Calculated properties

We ran PBEsol on Zr3CoAl3Sn2 intermetallic [P-62m] and found that its magnetization M is 0.1 μB/atom.
When the (010) surface of In2PAs [Pmn21] (17.0 Å film) is calculated with HSE06, the average nearest-neighbour interatomic distance is 2.578 Å, the separation of the film's two opposite outermost atomic planes is 15.34 Å and the shortest nearest-neighbor distance is 2.554 Å.
We ran r2SCAN on MnMo11Ru4C8N8 [P3m1] and found that its density of states within about 0.4 eV of the Fermi energy is 0.533 states/eV per atom.
When AsIrTe(001) surface [P213] (9.2 Å film) is calculated with PBEsol (remark: doubtful: the gap is so narrow that the bands may be crossed or inverted), the calculated band-gap energy is 0.1 eV.
We ran PBEsol+SOC on a (101) slab of UCuSb2 (uranium copper antimonide) [P4/nmm] (7.8 Å film) and found that its magnetization M is 0.5 μB/atom.
When Cu3Nb2O8 (P-1) is measured, the band gap is 2.5 eV (film, 145 nm, 295 K, UV-vis absorption edge). We ran HISS on Cl_{O} (site 3 of 4) in Cu3Nb2O8 (copper niobium oxide) [P-1] (12.5% Cl) (remark: not the ground state; doubtful) and found that its calculated widest DOS gap near the Fermi level EF is 1.583 eV.
When ZrTi2Mn intermetallic [P4/mmm] is calculated with PBEsol (remark: without LO-TO splitting), the highest phonon wavenumber at q = 0 (without LO–TO splitting) is 273 cm-1.
We ran LDA on the (001) surface of InGa2AlS6 [C2/c] (9.3 Å film) (remark: doubtful: it includes the strain energy of another functional's geometry) and found that its surface energy γ is 0.6 J m-2.
We ran PBEsol on a thin film exposing the (10-10) face of CHfNbSn (about 8 Å thick, with Pb for the outermost Sn) and found that its WF is 3.7 eV.
We ran HSE06 on neutral V_{In} (4-fold site) in In4SnO8 (indium tin oxide) [C2/m] (26-atom cell, from the pure elements) (remark: doubtful: it includes the strain energy of another functional's geometry) and found that its energy of formation is 8.7 eV.
We ran r2SCAN on neutral V_{Au} (10-fold site) in Au8CuSn2 intermetallic [Immm] (33-atom cell) and found that its mean outward displacement of first-shell atoms from the defect site is -0.108 Å and its maximum host-atom displacement is 0.338 Å.
When Cu8In intermetallic [I4/mmm] is calculated with PBEsol, the cell volume per atom is 12 Å^3/atom.
When ordered Zr0.25Ti0.75Pd3 [P-3m1] is calculated with HSE06, the calculated band-gap energy is 0.0 eV.
When a neutral La vacancy in LaN2 [I4/mmm] (24-atom cell, La-rich) is calculated with PET-OMat-S (machine-learned potential), the energy of formation is 4.4 eV.
We ran MS1 on a neutral N vacancy (next to 4 Al) in AlBN2 [P-4m2] (32-atom cell) and found that its net spin magnetic moment per cell is 0.999 μB and its maximum local spin moment is 0.060 μB.
We ran PBEsol on a (11-20) slab of BaSrMgPd intermetallic [R3m] (6.9 Å film) and found that its surface energy γ is 0.6 J m-2.
When NP3V5 [P63/mcm] is calculated with PBEsol+DMFT, the highest long-lived on-site d-electron moment in the paramagnetic (PM) phase is 0.282 μB and the maximum instantaneous local moment of a d shell is 1.833 μB.
When Cu5NiSb2 (copper nickel antimonide) [I4/mmm] is calculated with SG4, the density of states within about 0.4 eV of the Fermi energy is 0.382 states/eV per atom and the enthalpy of mixing ΔH_mix from the Pm-3m end members Ni3Sb and Cu3Sb is 2.033 meV atom⁻¹.
When Cd3Hg2S2Te3 [R3m] is calculated with r2SCAN, the cell parameter a is 4.456 Å, the lattice constant c is 54.53 Å, the calculated density is 6.297 g/cm³, the average nearest-neighbour interatomic distance is 2.680 Å and the shortest nearest-neighbor distance is 2.534 Å.
We ran HSE06+D3 on a freestanding sheet of ZrSn2S6 (zirconium tin sulfide) [P-31m] (2 layers) and found that its electron affinity χ is 5.7 eV.
When a (100) slab of MoRh2Co intermetallic [I4/mmm] (5.6 Å film) is calculated with PBEsol, the WF is 4.8 eV.
When Mo substituting for Mg in MgVO3 [Cmcm] (25% Mo) is calculated with r2SCAN, the cell parameter a is 5.248 Å, the unit cell dimension b is 10.08 Å, the lattice constant c is 5.356 Å, the ⟨dNN⟩ (dopant site, 5-fold coordination) is 2.039 Å and the relative change in volume per atom is 2.190 %.
We ran PBEsol on a (010) slab of SrLaIr2Ge4 (strontium lanthanum iridium germanide) [Amm2] (4.4 Å film) and found that its density of states within about 0.2 eV of the Fermi energy is 0.571 states/eV per atom.
When Cd5SSe3Te [R3m] is calculated with Stillinger-Weber (force field), the cell volume per atom is 28 Å^3/atom.